Simulation summary

| Crystal | Symmetry | Case | Theory | Remark | Result | experiment |
|---|---|---|---|---|---|---|
| CuAu-ordered InGaSb2 | - | - | r2SCAN+rVV10+SOC | - | volume 31.5 Å³ per atom | - |
| Ca2SnTiO6 | P4/mmm, tetragonal | - | DFT-PBE | - | formation energy -2.58 eV per atom | - |
| CdSnN2 | R3m | at 3 GPa | PET-MAD-S 1.6 (machine-learned potential) | - | volume 15.4 Å³ per atom | - |
| TaZrSi2 | R-3m | +2% biaxial strain in the (0001) plane, other dimensions held | DFT (r2SCAN) | doubtful | mean Fermi velocity 5.105 10⁵ m/s | - |
| NiAgCu | P3m1, trigonal | - | PET-OMat-S (machine-learned potential) | - | bulk modulus 135 GPa | - |
| InCuNiSn | Pmn21 | on the lattice of AgCuNiSn | DFT-PBEsol | - | density of states within about 0.2 eV of the Fermi level 0.380 states/eV per atom | - |
| BiTeCl | P63mc, hexagonal | +1.5% uniaxial strain along [0001] | GW (G0W0@PBE) | - | calculated smallest direct gap 1.953 eV | BiTeCl (P63mc): band gap = 0.77 eV (an absorption edge that doping may raise slightly, at 5 K, by infrared transmission, on thin flakes) |
| Ga3NSe3 | P-62m | at 3 GPa | PBE+D3(BJ) | - | change in volume -16.10 % | - |
| BaCuGaP2 | I-4m2, tetragonal | +1% uniaxial strain along [100] | DFT-PBEsol | doubtful | mean transverse strain -0.255 % | - |
| TiCoGe | P-62m, hexagonal | - | PET-OMat-S (machine-learned potential) | - | formation energy -0.60 eV per atom | - |
| ZrNb3Si2C6 | P3m1, trigonal | - | DFT (LDA) | - | density of states within about 0.4 eV of the Fermi level 0.300 states/eV per atom | - |
| InBSb2 | P3m1, trigonal | at 6 GPa | r2SCAN+SOC | - | calculated band gap 0.00 eV | - |
| Hf3ZrN2 | Amm2, orthorhombic | -1.2% uniaxial strain along [001] | DFT-PBEsol | - | density of states within about 0.2 eV of the Fermi level 0.436 states/eV per atom; energy relative to the unstrained cell 2.326 meV/atom; uniaxial stress, positive in tension -4.054 GPa | - |
| ZrTiMn | Imma, orthorhombic | - | SevenNet-0 (machine-learned potential) | doubtful: it relaxed to a cell whose proportions differ from the given one's by over 8% | volume 16.6 Å³ per atom | - |
| MnBi2Te4 | - | nanosheet | hybrid DFT (HSE06) | - | electron affinity 3.77 eV | - |
| B1 SnC | - | - | DFT-PBE | - | elastic constant C44 111.9 GPa; Poisson's ratio (Hill average) 0.204; longitudinal speed of sound in a polycrystal 5.810 km/s; transverse speed of sound in a polycrystal 3.542 km/s; elastic Debye temperature 485.3 K | - |
| IrCuAl2 | P4/mmm, tetragonal | - | DFT-PBEsol | without LO-TO splitting | highest zone-center phonon 344 cm⁻¹ | - |
| Na2TaBiO6 | P4/mmm | +1% uniaxial strain along [100] | DFT-PBEsol | - | energy relative to the unstrained cell 1.461 meV/atom; uniaxial stress, positive in tension 3.130 GPa | - |
| InGa3SbAs3 | Pmm2 | - | PET-OMAD-S+D3(BJ) (machine-learned potential) | without LO-TO splitting | highest zone-center phonon 266 cm⁻¹ | - |
| YGa2N3 | P-3m1, trigonal | - | PET-MAD-S 1.6 (machine-learned potential) | - | shear modulus (Hill average) 95.20 GPa; Young's modulus (Hill average) 248.0 GPa; elastic constant C11 381.1 GPa; elastic constant C12 156.6 GPa; elastic constant C13 94.10 GPa; elastic constant C33 433.4 GPa | - |
| Ca3Ga | Fm-3m, cubic | - | DFT (r2SCAN) | - | volume 30.3 Å³ per atom | - |
| TiO2 | P42/nmc | at 8 GPa | DFT-PBEsol | - | electron effective mass 0.65 electron masses | TiO2 (anatase, I41/amd) at ambient pressure: electron mass = 1 m_e (approximate) |
| Ge3N4 | I-43d | - | DFT (LDA) | doubtful | hole mass (harmonic mean over directions) 1.518 m_e | - |
| Ga3ScO6 | R-3, rhombohedral | R-3 order with 50% unlike pairs | DFT-PBE | - | volume 10.5 Å³ per atom | - |